First-principles data

crystal; space group; system; theory; remark; result; measured
InCd2AlO5; P6_3/mmc; -; SevenNet-0 (machine-learned potential); -; cell volume per atom 14.1 Å³/atom; -
Ca2MnGaO5; Cc; -; PBE+U; -; maximum spin magnetic moment on a single atom 3.890 Bohr magnetons; -
Ge8SSe3Te4; Pm; +2.4% uniaxial strain along [010]; GLLB-SC; -; computed band gap 0.80 eV; -
Nb7HfN8; Pmmm; -; DFT (PBEsol); -; heat of formation -1.31 eV per atom; -
Ni2Al; P-3m1; -1% biaxial strain in the (11-20) plane; vdW-DF-C09; -; density of states within about 0.2 eV of the Fermi energy 0.527 states/eV per atom; -
MoTa2HfC4; Pmm2; -; MS2; doubtful: it includes the strain energy of another functional's geometry; heat of formation -0.50 eV per atom; -
NiO (nickel oxide); R-3m; +2.4% uniaxial strain along [0001]; rigid-ion Morse (force field); -; "energy difference ΔE with respect to the unstrained lattice 4.838 meV/atom; stress along the uniaxial loading direction (positive for tension) 7.112 GPa"; -
CdZnS2; P3m1; +0.5% biaxial strain in the (0001) plane; DFT (PBEsol); -; electron band mass 0.14 mₑ; -
body-centered tetragonal tin; I4/mmm; -1.2% uniaxial strain along [100]; GFN1-xTB (tight binding); -; cell volume per atom 19.9 Å³/atom; unstrained Sn (I4/mmm): volume 29.51 Å³/atom (diffraction)
PtCo3Fe4; P4/mmm; -; DFT (PBE); -; "theoretical density 10.13 g/cm3; mean nearest-neighbour (NN) spacing 2.488 Å; lattice parameter along the a axis 3.951 Å; unit cell dimension c 6.250 Å; avg. NN distance at the Pt site (8 neighbors) 2.583 Å"; -
TiCa2GeAs4; I-4; -; PET-OMAD-S (machine-learned potential); -; lowest Γ-point phonon frequency excluding acoustic modes (imaginary reported as negative) 58.51 cm-1; -
WMo; Pmm2; -; DFT (PBEsol); -; density of states within about 0.2 eV of the Fermi energy 0.545 states/eV per atom; -